WC gives orthorhombic Mn₂FePd (space group Pmm2) (at 4 GPa) a spin polarization around the Fermi energy of -56.76 % and a largest single-site spin moment (m_max) of 3.360 Bohr magnetons.

optB86b-vdW gives tetragonal Ca₂La₄Sn₂ON (space group I4/mmm) a mean density of states in a window of roughly ±0.2 eV centred on EF of 0.692 states/eV per atom.

r2SCAN meta-GGA predicts that trigonal CsGaNH (space group P3m1) has a harmonic mean of the directional hole effective masses of 0.610 m₀.

HSE06 hybrid DFT gives orthorhombic Al₂NP (space group Pmc2₁) (remark: doubtful: it includes the strain energy of another functional's geometry) a heat of formation of -0.94 eV atom⁻¹.

r2SCAN meta-GGA predicts that zincblende GaSb has a cell volume per atom of 28.8 A^3/atom.

HSE06+D3(BJ) predicts that Janus SnSSe (space group P3m1) (+3% uniaxial strain along [11-20]) has a calculated direct gap Eg,dir of 2.013 eV.

DD-r²SCANH+SOC predicts that orthorhombic CsO (space group Cmce) has a calculated energy band gap of 4.83 eV.

r2SCAN meta-GGA predicts that hexagonal La₂O₃ (space group P3̄m1) (+3.6% shear strain between [0001] and [11-20]) has a calculated direct gap Eg,dir of 4.358 eV. In experiments on La2O3 (C-form, Ia-3), the optical gap is 5.6 eV (film, onset of strong absorption, UV absorption edge).

GGA-PBEsol predicts that monoclinic KRbSrCd₂S₄ (space group Cm) has a calculated energy band gap of 1.65 eV.

r2SCAN meta-GGA gives orthorhombic Mg₂CdSe₂Te (space group Cmc2₁) (-2% uniaxial strain along [100]) (remark: without LO-TO splitting) a highest-frequency Γ mode without LO–TO splitting of 291 1/cm.

GGA-PBEsol gives rhombohedral GaAl₃BAs₅ (space group R3m) (-2.25% biaxial strain in the (0001) plane) a cell volume per atom of 20.3 A^3/atom.

r²SCAN+rVV10 predicts that orthorhombic Ti₂GeSi (space group Pmma) has a mean density of states in a window of roughly ±0.2 eV centred on EF of 0.362 states/eV per atom.

rVV10 predicts that CoSn2I6 (space group C2/m) has a compression modulus of 17 GPa.

r²SCANh gives monoclinic Pb₂ZnS₃ (space group C2/m) a calculated direct gap Eg,dir of 2.074 eV.

WC predicts that trigonal Pd₃MgCu₂ (space group P3̄m1) has a heat of formation of -0.19 eV atom⁻¹.

HISS+SOC gives tetragonal PtCoSi (space group P4/nmm) a mean density of states in a window of roughly ±0.2 eV centred on EF of 0.333 states/eV per atom.

r2SCAN meta-GGA gives rhombohedral Sn₃Si₄C₃ (space group R3m) (+2% biaxial strain in the (0001) plane) an average in-plane normal stress (+ tensile, − compressive) of 3.569 GPa.

r2SCAN meta-GGA gives hexagonal HfTaN₂ (space group P6₃/mmc) (remark: doubtful) a mean density of states in a window of roughly ±0.2 eV centred on EF of 0.436 states/eV per atom.

SCAN0 predicts that monoclinic Sr₂YNbO₆ (space group C2/m) (on the lattice of Sr2ScNbO6) has a calculated direct gap Eg,dir of 6.246 eV. When unstrained Sr2YNbO6 (P21/c) is measured, the band gap is 3.9 eV (powder, diffuse reflectance).

r2SCAN meta-GGA gives orthorhombic Zr₂AuB₂ (space group Cmmm) (on the lattice of Ti2AuB2) a bulk resistivity at room temperature of 13.7 μΩ·cm.

HSE06 hybrid DFT gives NbTi2Ru3 (space group P4/mmm) a cell volume per atom of 14.6 A^3/atom.

PBEsol+SOC predicts that monoclinic Sc₄TiVPd₆ (space group C2/m) has a mean density of states in a window of roughly ±0.4 eV centred on EF of 0.932 states/eV per atom, a largest single-site spin moment (m_max) of 2.304 Bohr magnetons and a highest atom-resolved orbital moment mL in absolute value of 0.022 Bohr magnetons.

r2SCAN meta-GGA gives orthorhombic WMo₂Ru₅ (space group Fmm2) a calculated energy band gap of 0.00 eV.

HISS predicts that hexagonal YMnPb (space group P6₃/mmc) (on the lattice of ScMnPb) has a mean density of states in a window of roughly ±0.2 eV centred on EF of 0.429 states/eV per atom, a spin polarization around the Fermi energy of -32.75 % and a largest single-site spin moment (m_max) of 4.579 Bohr magnetons.